Simulation summary

Calculations on 4H-Ag (space group P63/mmc) with GGA-PBEsol yield a density of 10.75 g/cm³, a mean distance to the nearest neighbour of 2.862 Å, a lattice constant a of 2.871 Å, a lattice constant c of 9.333 Å and a mean distance from the Ag site to its 12 nearest neighbours of 2.867 Å. In experiments on it, a = 2.886, c = 10 Å (diffraction). In experiments on Ag (cubic close-packed, Fm-3m), the density is 10.5 g/cm³.
With GGA-PBE, we obtain for In (space group I4/mmm) (at 2 GPa) a resistivity times mean free path, ρλ (in the basal plane) of 6.864 10⁻¹⁶ Ω m² and a resistivity times mean free path, ρλ (along c) of 7.609 10⁻¹⁶ Ω m².